Computed values

crystal, symmetry, theory, result, observed
Zr2Fe3Ga, R-3m, PBE, highest magnetic moment on any atom 1.66 μB; volume magnetization μ0M 0.49 T; absolute value of the spin polarization at EF 13 %; energy change from FM to the most stable non-FM ordering 15 meV per magnetic atom, -
La2Th2GeS5, Pmn21, PBE, crystallographic density Dx 6.49 g cm⁻³; energy relative to competing phases 102 meV/atom; cohesion energy 5.82 eV atom⁻¹; density of states at the Fermi level 0.27 per eV per atom, -
LiCd2 intermetallic, Immm, r2SCAN, crystallographic density Dx 6.73 g cm⁻³; energy relative to competing phases 14 meV/atom; cohesion energy 1.45 eV atom⁻¹; density of states at the Fermi level 0.27 per eV per atom, -
Cs2GeI4Cl2, I4/mmm, HSE06, calculated band gap Eg 0.6 eV, -
cesium molybdenum oxide CsMo3O8, P-3m1, r2SCAN, volume 20 Å³/atom, -
LiFeP2O7, C2, r²SCAN+U, highest magnetic moment on any atom 4.05 μB; volume magnetization μ0M 0.00 T; energy change from FM to the most stable non-FM ordering -15 meV per magnetic atom, "LiFeP2O7 (P21): ordered moment = 4.6 μB (for Fe, at 1.5 K)"
LiOH·2H2O, P1, r²SCAN+rVV10, Debye velocity vD 3.57 km/s; minimum acoustic velocity v_min over all propagation directions 2.44 km/s; longitudinal acoustic impedance of the polycrystalline aggregate 9.7 MRayl; minimum lattice thermal conductivity at 300 K (Cahill model) 1.52 W/(m·K), -
MnRuO4, I41md, r²SCAN+U, volume 10 Å³/atom, -